DFT results

According to r²SCAN, Hf2GaC [R-3m, no. 166] (+0.75% uniaxial strain along [11-20]) (remark: without LO-TO splitting) has a maximum zone-center phonon frequency (no LO-TO splitting) of 592 cm⁻¹.

At the HSE level, CuAl2-type diiron boride (remark: without LO-TO splitting) shows a maximum zone-center phonon frequency (no LO-TO splitting) of 574 cm⁻¹.

According to HSE, Ti2W3 [R-3m, no. 166] (remark: without LO-TO splitting) has a maximum zone-center phonon frequency (no LO-TO splitting) of 279 cm⁻¹.

According to GGA-PBEsol, AgCuNiSnTe4 [I-4] (remark: without LO-TO splitting) has a maximum zone-center phonon frequency (no LO-TO splitting) of 231 cm⁻¹.

At the r²SCAN level, Bi4Se3O4 [Amm2] (remark: without LO-TO splitting) shows a maximum zone-center phonon frequency (no LO-TO splitting) of 418 cm⁻¹.

According to r²SCAN, IrAuCu2 [R3m] (remark: without LO-TO splitting) has a maximum zone-center phonon frequency (no LO-TO splitting) of 250 cm⁻¹.

At the r²SCAN level, TaPt2 [Immm, no. 71] (+2.4% shear strain between [100] and [010]) (remark: without LO-TO splitting) shows a maximum zone-center phonon frequency (no LO-TO splitting) of 172 cm⁻¹.

According to GGA-PBEsol, MgGa2SiN4 [I-42m] (remark: without LO-TO splitting) has a maximum zone-center phonon frequency (no LO-TO splitting) of 795 cm⁻¹.

According to PET-OMAD-S (machine-learned potential), Sc3AlO [Pm-3m, no. 221] (remark: without LO-TO splitting) has a maximum zone-center phonon frequency (no LO-TO splitting) of 530 cm⁻¹.

According to GGA-PBEsol, RbLi2BiBr3Cl3 [P1, no. 1] (+1% biaxial strain in the (100) plane, other dimensions held) (remark: without LO-TO splitting) has a maximum zone-center phonon frequency (no LO-TO splitting) of 277 cm⁻¹.

According to LDA, ScIn2AlN4 [I-4] (remark: without LO-TO splitting) has a maximum zone-center phonon frequency (no LO-TO splitting) of 667 cm⁻¹.

According to HSE, Rb2VMnF6 [Fm-3m, no. 225] (remark: without LO-TO splitting) has a maximum zone-center phonon frequency (no LO-TO splitting) of 491 cm⁻¹.

According to r²SCAN, Ir2Rh2Cu [Cm] (at 5 GPa) (remark: without LO-TO splitting) has a maximum zone-center phonon frequency (no LO-TO splitting) of 232 cm⁻¹.

At the GGA-PBEsol level, Cs2PdH4 [P4_2/mnm, no. 136] (+2.4% uniaxial strain along [001]) (remark: without LO-TO splitting) shows a maximum zone-center phonon frequency (no LO-TO splitting) of 1866 cm⁻¹.

At the r²SCAN level, Ca2Co2BSi [Immm, no. 71] (remark: without LO-TO splitting) shows a maximum zone-center phonon frequency (no LO-TO splitting) of 814 cm⁻¹.

According to HSE, PtMn [Pm-3m, no. 221] (remark: not the ground state; without LO-TO splitting) has a maximum zone-center phonon frequency (no LO-TO splitting) of 207 cm⁻¹.

At the HISS level, LiZn2GaMg [I-4m2, no. 119] (remark: without LO-TO splitting) shows a maximum zone-center phonon frequency (no LO-TO splitting) of 270 cm⁻¹.

According to r²SCAN, γ′-trinickel aluminide (-0.8% biaxial strain in the (001) plane) (remark: without LO-TO splitting) has a maximum zone-center phonon frequency (no LO-TO splitting) of 352 cm⁻¹.

According to MACE-MPA-0 (machine-learned potential), LaZrPd2Sb2 [P-3m1, no. 164] (remark: without LO-TO splitting) has a maximum zone-center phonon frequency (no LO-TO splitting) of 175 cm⁻¹.

According to GGA-PBEsol, Nb3Co4Cu [I4/mmm, no. 139] (remark: without LO-TO splitting) has a maximum zone-center phonon frequency (no LO-TO splitting) of 278 cm⁻¹.

At the LDA level, CsRbGeCl4 [I4mm, no. 107] (-1% uniaxial strain along [110]) (remark: without LO-TO splitting) shows a maximum zone-center phonon frequency (no LO-TO splitting) of 213 cm⁻¹.

At the r²SCAN level, In3Al2P2Bi3 [R3m] (remark: without LO-TO splitting) shows a maximum zone-center phonon frequency (no LO-TO splitting) of 311 cm⁻¹.

According to r²SCAN, InAl4PAs4 [R3m] (+1.5% uniaxial strain along [0001]) (remark: without LO-TO splitting) has a maximum zone-center phonon frequency (no LO-TO splitting) of 429 cm⁻¹.

At the HSE level, LuTaSe4 [P2/c, no. 13] (-3% uniaxial strain along [010]) (remark: without LO-TO splitting) shows a maximum zone-center phonon frequency (no LO-TO splitting) of 275 cm⁻¹.

According to Stillinger-Weber (force field), Cd4SSeTe2 [R3m, no. 160] (+0.5% biaxial strain in the (0001) plane) (remark: without LO-TO splitting) has a maximum zone-center phonon frequency (no LO-TO splitting) of 341 cm⁻¹.

According to r²SCAN, AgZn2InSe4 [I-42m, no. 121] (remark: without LO-TO splitting) has a maximum zone-center phonon frequency (no LO-TO splitting) of 221 cm⁻¹.

According to GGA-PBEsol, V6Mo3ZnRu2 [Immm] (remark: without LO-TO splitting) has a maximum zone-center phonon frequency (no LO-TO splitting) of 311 cm⁻¹.

At the GGA-PBEsol level, Al5P2As2Sb [R3m, no. 160] (remark: without LO-TO splitting) shows a maximum zone-center phonon frequency (no LO-TO splitting) of 442 cm⁻¹.

At the GGA-PBEsol level, Cs2HgPbSe4 [I-4] (remark: without LO-TO splitting) shows a maximum zone-center phonon frequency (no LO-TO splitting) of 191 cm⁻¹.

At the SevenNet-0 (machine-learned potential) level, CoSi [Pnma] (-0.5% uniaxial strain along [010]) (remark: without LO-TO splitting) shows a maximum zone-center phonon frequency (no LO-TO splitting) of 401 cm⁻¹. Experimentally, unstrained CoSi (P213) has a highest zone-centre phonon of 420 cm⁻¹ (single crystal, infrared reflectivity).

At the GGA-PBEsol level, gamma-silicon nitride [Fd-3m, no. 227] (+4.5% uniaxial strain along [111]) (remark: without LO-TO splitting) shows a maximum zone-center phonon frequency (no LO-TO splitting) of 914 cm⁻¹. In experiments on unstrained Si3N4 (beta, P63/m), the highest zone-centre phonon is 1045 cm⁻¹ (ceramic, 300 K, micro-Raman).

At the HISS+SOC level, TiMnSb [P4/nmm, no. 129] (remark: without LO-TO splitting) shows a maximum zone-center phonon frequency (no LO-TO splitting) of 356 cm⁻¹.